Simulation summary

orthorhombic Cd2O4Sn, (010)-oriented surface, film 14.9 angstroms in thickness; GGA-PBEsol; calculated band gap 0.54 eV
LaO4Ta in No. 13, (010)-oriented surface, film 17.0 angstroms in thickness; vdW-DF-cx; calculated band gap 3.96 eV
O6Sr2TiZr in No. 87; HSE; calculated band gap 4.21 eV
Ge2O6Sn in No. 15; HSE06@PBE; calculated band gap 4.19 eV
As3Ga3InP in No. 6; PBE+D3(BJ); calculated band gap 0.24 eV
ScInN2 in P4/mmm, (110) surface, 9.2 Å film; GGA-PBE (remark: doubtful: the gap is so narrow that the bands may be crossed or inverted); calculated band gap 0.03 eV
SbScSeTe2 in No. 160, two-dimensional structure, 1 ML; r2SCAN+rVV10; calculated band gap 1.26 eV
In6Se3Te2S in Cm, sheet, 2 layers; r2SCAN+D4; calculated band gap 1.44 eV
N2NbTa in No. 44, (100)-oriented surface, film 8.7 angstroms in thickness; optB88-vdW; calculated band gap 0.00 eV
AlAs6Ga4In in No. 8, (010)-oriented surface, film 18.2 angstroms in thickness; LDA; calculated band gap 0.83 eV
Hf2S3Se5Sn2 in No. 8, two-dimensional structure, 1 ML; r2SCAN+rVV10; calculated band gap 1.21 eV
Al2SiO5 in Cmcm, (001) surface, 9.1 Å film; GGA-PBE; calculated band gap 5.09 eV; vs experimental value: bulk Al2SiO5 (Pnma): band gap = 9.1 eV (single crystal, XPS valence edge plus core-level electron energy loss onset)
Br4PbSn in No. 12, two-dimensional structure, 1 ML; PBE0@PBE; calculated band gap 3.81 eV
BFeNi in No. 46, (010)-oriented surface, film 10.0 angstroms in thickness; PW91; calculated band gap 0.00 eV
wurtzite GaP, (11-20)-oriented surface, film 9.7 angstroms in thickness; GLLB-SC; calculated band gap 2.69 eV; vs experimental value: GaP (P63mc): band gap = 2.19 eV (nanostructure, film, 10 K, photoluminescence excitation)
TaGe2 in Fddd; GGA-PBE; calculated band gap 0.00 eV; vs experimental value: TaGe2 (phase not stated): band gap = 0 eV (metallic, no gap)
AgAlCu, (100)-oriented film, thickness ≈ 8 Å, Ir substituted for the outermost Ag; GGA-PBE; calculated band gap 0.00 eV
ilmenite-type LiNbO3; PBE+D2; calculated band gap 4.01 eV; vs experimental value: LiNbO3 (R3c): band gap = 4.0 eV (approximate)
BiNa3 in No. 225, (110)-oriented surface, film 10.7 angstroms in thickness; GGA-PBE; calculated band gap 0.00 eV; vs experimental value: BiNa3 (6-layer polytype, P63/mmc): band gap = 0.07 eV (film, 4 layers, 4.5 K, scanning tunnelling spectroscopy)
orthorhombic BaCl2 in Pnma, (010) surface, 9.4 Å film; rVV10; calculated band gap 4.84 eV
As2GeMg in No. 122, (110)-oriented surface, film 8.4 angstroms in thickness; GGA-PBEsol; calculated band gap 0.82 eV
B2CrFe in No. 26, (010)-oriented surface, film 4.1 angstroms in thickness; GGA-PBEsol (remark: doubtful); calculated band gap 0.00 eV
Al3As2N in No. 119, (100)-oriented surface, film 9.4 angstroms in thickness; HSE06@PBE; calculated band gap 1.18 eV
Ag3In2BiO6 in C2/m, (010) surface, 5.1 Å film; PBEsol0; calculated band gap 2.78 eV